Simulation summary

## AlWO4 [Cmmm]
HSE06 results
remark: doubtful: it includes the strain energy of another functional's geometry
E_f: -2.48 eV/atom

## Ba2SrInN [P4/mmm]
HSE06 results
near-Fermi-level density of states (DOS, window half-width ≈ 0.2 eV): 0.899 states/eV per atom

## Mg2AuGaSe4 [I-42m], under 4 GPa pressure
PET-OMat-S+D3(BJ) (machine-learned potential) results
remark: without LO-TO splitting
highest phonon wavenumber at q = 0 (without LO–TO splitting): 328 cm-1

## LaGaOS2 [Pbcm]
r²SCAN+D3(BJ)-ATM results
atomic volume: 18.4 Å³ per atom

## InGa2As3 [C222_1]
PBEsol results
E_f: -0.27 eV/atom

## CaRhNiSi2 [I-4m2]
HSE06 results
B0: 122 GPa

## VNbGe4 [C2/m]
HSE06 results
remark: without LO-TO splitting
highest phonon wavenumber at q = 0 (without LO–TO splitting): 263 cm-1

## Rh2NiAl [P4/mmm]
HSE06 results
E_f: -0.63 eV/atom

## Ti2Ru3Bi2 [R3m]
LDA results
remark: doubtful: it includes the strain energy of another functional's geometry
E_f: -0.23 eV/atom

## Hf2Al [P-62m]
PBEsol results
near-Fermi-level density of states (DOS, window half-width ≈ 0.2 eV): 0.661 states/eV per atom
isotropic shear modulus μ (Hill approximation): 69.86 GPa
Young's modulus (Voigt–Reuss–Hill average): 173.7 GPa
second-order elastic constant C11: 186.6 GPa
second-order elastic constant C12: 57.13 GPa
second-order elastic constant C13: 82.19 GPa

## Zr3S4Se2 [Cm]
LDA results
atomic volume: 21.9 Å³ per atom

## RuCuBi2O6 [R3], under 4 GPa pressure
PBEsol results
remark: not the ground state; doubtful
c: 13.16 Å
distance from Ru to its farthest first-shell neighbor: 1.987 Å

## ZnPd2Cu [Fm-3m]
MS0 results
E_f: -0.40 eV/atom

## dhcp copper
PET-OMAD-S (machine-learned potential) results
atomic volume: 11.3 Å³ per atom
measured: Cu (Fm-3m): volume 11.81 Å³/atom (diffraction)

## Ga2BP3 [Cmc21], +1.5% uniaxial strain along [010], other dimensions held
HSE06 results
calculated VBM–CBM gap: 1.73 eV

## Zr2S3Se [Pm]
rVV10 results
E_f: -1.61 eV/atom